Computed values

Co<sub>2</sub>B [No. 140], at a pressure of 5 GPa; DFT (PBEsol); D(E) averaged from about 0.2 eV below to about 0.2 eV above E<sub>F</sub>: 1.043 states/eV per atom; electron spin polarization in an energy window around E<sub>F</sub>: -48.45 %; largest local spin magnetic moment μ<sub>spin</sub>: 0.905 Bohr magnetons; vs lab value: Co2B (tetragonal I4/mcm) at ambient pressure: ordered moment = 0.76 μB (for Co, magnetization)
PbSe [No. 221], at a pressure of 2 GPa; SCAN (remark: doubtful); D(E) averaged from about 0.2 eV below to about 0.2 eV above E<sub>F</sub>: 0.382 states/eV per atom
Nb<sub>3</sub>RuMo<sub>4</sub> [No. 123]; rSCAN; D(E) averaged from about 0.2 eV below to about 0.2 eV above E<sub>F</sub>: 0.877 states/eV per atom
Nb<sub>4</sub>Ru<sub>2</sub>Mo<sub>3</sub> [No. 164]; SCAN+rVV10; D(E) averaged from about 0.2 eV below to about 0.2 eV above E<sub>F</sub>: 0.617 states/eV per atom